## 1T-HfSe2, at p = 4 GPa
r²SCAN+D3(BJ) results
calculated band gap: 0.3 eV
measured: HfSe2 (P-3m1) at ambient pressure: band gap = 1.1 eV

## Cs2ZnS2O6 (R-3m)
DFT (PBEsol) results
D_calc: 4.498 g cm⁻³
average nearest-neighbor distance: 1.875 Å
a: 5.410 Å
length of lattice vector c: 21.47 Å
average Zn-site bond length (6 nearest neighbors): 2.158 Å

## Tl6SiGeF14 (Cmmm), under biaxial strain of +2.4% in the (100) plane, other dimensions fixed
PET-OMat-S (machine-learned potential) results
E_strain: 4.017 meV/atom
mean in-plane stress (negative in compression): 1.369 GPa

## CdSb2 (Pna21)
DFT (PBE) results
harmonic mean of the directional hole effective masses: 0.360 m0
G_VRH: 14.64 GPa
VRH Young's modulus: 38.15 GPa
ν (Hill average): 0.303
longitudinal wave velocity of the polycrystalline aggregate: 3.126 km s⁻¹

## BaPbTi2O6 (P4/mmm), fixed BaPbZr2O6 cell
PBE+U results
remark: doubtful
electron effective mass: 0.84 m0

## WVMo2O8 (Pmmm)
DFT (PBEsol) results
remark: doubtful
largest local spin magnetic moment μ_spin: 0.007 μB

## Cr2WMoN4 (P-3m1), P3m1 order with 18% unlike pairs
MACE-MPA-0 (machine-learned potential) results
V/N: 9 A^3/atom

## Hf2Ti3TaN6 (Cm)
SevenNet-0 (machine-learned potential) results
B0: 290 GPa

## W3Mo4 (R3m)
PET-OMAD-S (machine-learned potential) results
B0: 276 GPa

## HfN (P6_3/mmc), starting from the P63/mmc structure
DFT (LDA) results
remark: doubtful: it includes the strain energy of another functional's geometry
formation energy: -2.2 eV per atom
measured: HfN (B1, Fm-3m): formation enthalpy = -88.2 kcal/mol, or -1.91 eV/atom (298 K)

## Co3PtSi8 (C2/m)
DFT (LDA) results
remark: doubtful: it includes the strain energy of another functional's geometry
formation energy: -0.6 eV per atom

## YSc3AlN5 (Imm2), +2.4% biaxial strain in the (010) plane, other dimensions held
DFT (r2SCAN) results
average nearest-neighbor distance: 2.233 Å
shortest Y–X distance (X in the first shell): 2.296 Å
longest center-to-vertex distance in the Y coordination polyhedron: 2.438 Å

## Cd4SSe2Te (Pm), -0.75% uniaxial deformation along [010]
DFT (PBE) results
remark: doubtful: the gap is so narrow that the bands may be inverted
electron effective mass: 0.05 m0

## Hf3Ge2SiN8 (Pm)
DFT (r2SCAN) results
V/N: 14 A^3/atom

## Al2AsSb (P3m1), -1% uniaxial deformation along [1-100]
PBE+D3 results
harmonic mean of the directional hole effective masses: 0.243 m0
E_strain: 0.747 meV/atom
σ_uniaxial (tensile > 0): -0.895 GPa

## NbW3S7Se (Cm), +1% uniaxial strain along [100]
PBE+D3(BJ) results
density of electronic states g(E) within roughly 0.4 eV on either side of the Fermi level: 0.238 states/eV per atom
E_strain: 0.240 meV/atom
σ_uniaxial (tensile > 0): 0.608 GPa

## RhCu2Al (P2/m), fixed NiCu2Al cell
DFT (PBEsol) results
calculated band gap: 0.0 eV

## BeY3PS4 (P-43m), (001)-plane biaxial strain: -3%
PBE0@PBE results
calculated direct gap Eg,dir: 3.104 eV

## AlB4N3As2 (Cm), at p = 3 GPa
rev-vdW-DF2 results
remark: doubtful: the gap is so narrow that the bands may be crossed or inverted
calculated direct gap Eg,dir: 0.976 eV

## Hg2STe (P3m1), (0001)-plane biaxial strain: -1%
r²SCANh results
remark: doubtful: the k-mesh, or the interpolation on it, may be too coarse
calculated band gap: 0.3 eV

## HgZn3Te4 (P3m1)
SevenNet-l3i5+D3(BJ) (machine-learned potential) results
C44: 12.78 GPa
ν (Hill average): 0.355
longitudinal wave velocity of the polycrystalline aggregate: 3.228 km s⁻¹
transverse elastic wave velocity in the polycrystal: 1.531 km s⁻¹
θD^el: 165.2 K

## Pb2ZrTiO6 (I4mm), (100)-plane biaxial strain: +2%
DFT (PBE) results
calculated band gap: 2.1 eV

## K2S3 (Cmc2_1)
SevenNet-l3i5+D3(BJ) (machine-learned potential) results
V/N: 26 A^3/atom
measured: volume = 27.08 Å³/atom (diffraction)

## TiWO5 (Pm), uniaxial [001] strain of -3.6%, laterally clamped
DFT (PBEsol) results
calculated direct gap Eg,dir: 1.353 eV

## HfSnPt2S8 (C2/m)
DFT (PBE) results
average Hf-site bond length (6 nearest neighbors): 2.562 Å

## Ge
rev-vdW-DF2 results
B0: 61 GPa
measured: bulk modulus = 74.9 GPa (diamond structure, 295 K)

## Mn2IrPd (C2/m), +2% biaxial strain in the (001) plane
PW91 results
density of electronic states g(E) within roughly 0.4 eV on either side of the Fermi level: 0.863 states/eV per atom
largest local spin magnetic moment μ_spin: 3.522 μB

## RuCoAl2 (I4/mmm), -1% uniaxial strain along [100]
DFT (PBEsol) results
calculated band gap: 0.0 eV

## Co2Ni3Si10 (R-3m)
DFT (LDA) results
density of electronic states g(E) within roughly 0.4 eV on either side of the Fermi level: 0.191 states/eV per atom

## LiMnBi2 (P4/nmm)
DFT (PBEsol) results
remark: not the ground state
formation energy: 0.1 eV per atom

## fcc Ru, at p = 4 GPa
DFT (PBEsol) results
remark: doubtful
mean Fermi velocity ⟨vF⟩: 7.028 10⁵ m/s

## FeB (Pnma), -1% biaxial strain in the (001) plane
DFT (PBEsol) results
longest center-to-vertex distance in the B coordination polyhedron: 1.785 Å
out-of-plane strain normal to (001): 0.847 %